rev-vdW-DF2 gives ZnSnS2 in R3m (-1.2% (0001) biaxial strain) a lattice parameter a of 3.788 Å, a theoretical density of 4.234 g/cc, a mean nearest-neighbor separation of 2.428 Å, a minimum distance from S to its nearest neighbors of 2.248 Å and a largest S–ligand distance in the first coordination shell of 2.607 Å.

DFT-PBE predicts that MnCuRbN2 in P-4m2 (under 3 GPa) has a (V − V_0)/V_0 of -4.266 %.

DFT-PBE predicts that SiO2 in P6_222 (ε_biax = +3% in the (10-10) plane, all other strains zero) has a computed E_gap of 5.45 eV. When unstrained SiO2 (quartz, P3121) is measured, the band gap is 9.0 eV (approximate).

MACE-MPA-0 (machine-learned potential) predicts that Ag3Co2 in R-3m has a bulk modulus B_0 of 117 GPa.

PET-MAD-S 1.6 (machine-learned potential) gives Pt3TeSe5 in P31m (remark: doubtful: it relaxed to a cell whose proportions differ from the given one's by over 8%) a volume per atom of 23.3 Å³ per atom.

DFT-r2SCAN predicts that CSi7 in Amm2 (ε_biax = +2.4% in the (100) plane, all other strains zero) has an electronic DOS in a window of about ±0.2 eV centered on the Fermi energy of 0.049 states/eV per atom and a mean in-plane normal stress in the tension-positive convention of 6.166 GPa.

DFT-PBE predicts that HfSiC2 in P3m1 (+0.75% shear strain between [1-100] and [0001]) has a lowest Γ-point phonon frequency excluding acoustic modes (imaginary reported as negative) of 29.30 cm⁻¹.

DFT-PBE predicts that cubic Ag2O has a theoretical density of 6.915 g/cc, a mean nearest-neighbor separation of 2.083 Å, a lattice parameter a of 4.810 Å and an average nearest-neighbor distance at the 2-coordinate Ag site of 2.083 Å. Experimentally, Ag2O (Pn-3m) has a density of 7.1 g/cm³ (293 to 298 K) and a = 4.72 Å (cubic, 298 K).

HSE06@PBE predicts that BaFCl in P4/nmm (-1.5% (100) biaxial strain) has a computed E_g^dir of 6.809 eV.

DFT-PBEsol predicts that AlGaSc2O6 in P-6m2 has an orientationally averaged effective hole mass (harmonic average) of 1.129 m_e, a modulus of rigidity (Hill average) of 94.76 GPa, a VRH Young's modulus of 245.6 GPa, a C11 of 316.1 GPa and a C12 of 151.3 GPa.

AM05 gives NiCoRu2 in P2/m (remark: doubtful: it includes the strain energy of another functional's geometry) an E_f of 0.42 eV per atom.

DFT-HSE06 gives V2TiTaO8 in Cm a largest atomic spin magnetic moment of 1.347 μB.

PET-OMat-S (machine-learned potential) gives PbGa2 in Fd-3m a modulus of rigidity (Hill average) of 1.36 GPa, a VRH Young's modulus of 4.05 GPa, a C11 of 39.21 GPa, a C12 of 36.43 GPa and a C44 of 1.35 GPa.

DFT-PBE gives PbAg2GeS4 in Ama2 an electronic DOS in a window of about ±0.4 eV centered on the Fermi energy of 0.135 states/eV per atom.

LAK predicts that a 2D sheet of BN has an electron affinity of 0.99 eV.

DFT-PBE gives trigonal Te in P3121 a C33 of 64.34 GPa, a C44 of 29.62 GPa, a ν (Hill average) of 0.210, a longitudinal wave velocity of the polycrystalline aggregate of 2.583 km/s, a transverse elastic wave velocity in the polycrystal of 1.565 km/s and an elastic-constant Debye temperature T_D of 157.7 K. In experiments on Te (P3121), the C33 is 72.2 GPa (trigonal, single crystal), the C44 is 30.94 GPa (single crystal), the Poisson's ratio is 0.33 (hexagonal), the longitudinal speed of sound is 2610 m/s, the transverse speed of sound is 1.41 km/s (polycrystal, 98% dense, ultrasonic pulse-echo) and the Debye temperature is 153 K (trigonal).

SevenNet-l3i5 (machine-learned potential) predicts that NbGe2 in I4/mmm has a lowest Γ-point phonon frequency excluding acoustic modes (imaginary reported as negative) of 130.9 cm⁻¹.

rev-vdW-DF2 gives alpha-AgF2 in Pbca (+2% biaxial strain in the (001) plane) a computed E_gap of 0.00 eV. Experiment gives unstrained AgF2 (alpha-AgF2, Pbca) a band gap of 2.2 eV (ceramic, spectroscopic ellipsometry).

DFT-PBEsol predicts that Sc2AlGaN4 in Pmmm has an electron band mass of 0.27 m_e.

DFT (LDA) predicts that Rh2LaAs2 in P4/nmm (+0.75% (001) biaxial strain) has an electronic DOS in a window of about ±0.2 eV centered on the Fermi energy of 0.728 states/eV per atom.

DFT-PBEsol predicts that BiCuO2 in P4mm (under 4 GPa) has a (V − V_0)/V_0 of -5.300 %.

DFT-PBE gives SnGe2O6 in C222 (keeping the Ti2SnO6 lattice) a computed E_g^dir of 1.370 eV.

DFT-PBEsol predicts that Zn2CdSTe2 in Cm has a modulus of rigidity (Hill average) of 21.96 GPa, a VRH Young's modulus of 57.89 GPa, a ν (Hill average) of 0.318, a longitudinal wave velocity of the polycrystalline aggregate of 3.855 km/s and a transverse elastic wave velocity in the polycrystal of 1.992 km/s.

DFT (LDA) predicts that In3P2As in P3m1 (+1% biaxial strain in the (0001) plane) (remark: doubtful: the gap is so narrow that the bands may be crossed or inverted) has a computed E_g^dir of 0.110 eV.